| Compound | Space group | observed | Functional | G [GPa] | E [GPa] |
|---|---|---|---|---|---|
| Gd12Al12O35 | Pm | - | r2SCAN meta-GGA | 119 | 298 |
| Ti5C4O2 | P-3m1 | - | r2SCAN meta-GGA | 85 | 206 |
| As12SeS8 | Cm | - | r²SCAN+rVV10 | 9 | 21 |
| skutterudite Ir2Sn3Te3 | - | - | r²SCAN+rVV10 | 59 | 147 |
| Sc3CsS5 | P21/m | - | r²SCAN+rVV10 | 31 | 76 |
| Ti2GaN | P63/mmc | - | r2SCAN meta-GGA | 120 | 292 |
| CrBa3N3 | P63/m | - | r2SCAN meta-GGA | 21 | 52 |
| silver tetrathiotungstate | I-42m | - | r2SCAN meta-GGA | 11 | 28 |
| SnInSbTe | R3m | - | r²SCAN+rVV10 | 22 | 58 |
| SnZr3O8 | P-4m2 | - | r2SCAN meta-GGA | 30 | 86 |
| NiZr8As4Te8 | R3m | - | r2SCAN meta-GGA | 21 | 53 |
| Au2OsTa2TiHf2 | Pmma | - | DFT (PBEsol) | 65 | 176 |
| ordered Li2Hg0.5Cd0.5SnS4 | P1 | - | r²SCAN+rVV10 | 15 | 41 |
| Ta3ScC3 | I4132 | - | DFT (PBEsol) | 148 | 367 |
| Al3Ni4Ce2 | Cmce | - | r2SCAN meta-GGA | 39 | 106 |
| HfTmN2 | I41/amd | - | r2SCAN meta-GGA | 176 | 422 |
| Cr3AlO6 | R3 | - | r2SCAN meta-GGA | 131 | 332 |
| Ga2GeS | I-42d | - | r2SCAN meta-GGA | 38 | 96 |
| Hf5In12Sc13CsSe36 | P2/m | - | r²SCAN+rVV10 | 15 | 37 |
| D88 pentatitanium trisilicide | - | shear modulus 96 GPa (single crystal, Hill average of elastic constants measured by resonance), Young's modulus 235 GPa (polycrystal, nanoindentation at 50 mN) | r2SCAN meta-GGA | 103 | 250 |
| Mo6Sc2O21 | R-3 | - | r2SCAN meta-GGA | 15 | 35 |
| CsLiZn12Al2 | Cm | - | r²SCAN+rVV10 | 22 | 60 |
| Zn5InTe6 | R3m | - | r2SCAN meta-GGA | 20 | 53 |
| ZnBeTe2 | P-4m2 | - | r2SCAN meta-GGA | 32 | 81 |
| Ti2RaCs8O9 | P1 | - | r2SCAN meta-GGA | 7 | 19 |
| Co3CuSi4O10Cl3 | Cm | - | r²SCAN+U+rVV10 | 27 | 71 |
| ordered Mg0.75Cd0.25Te | P63/mmc | - | r²SCAN+rVV10 | 19 | 51 |
| KTb3Cu8Si8 | P4/mmm | - | r2SCAN meta-GGA | 67 | 167 |
| Ti2ScCuS6 | P1 | - | r2SCAN meta-GGA | 31 | 77 |
| GdBi11O30S6 | P1 | - | r2SCAN meta-GGA | 27 | 71 |
| FeMn4BaGeAs2 | P4/mmm | - | r2SCAN meta-GGA | 30 | 78 |
| Ca5Y4Ge10 | Pm | - | r2SCAN meta-GGA | 45 | 108 |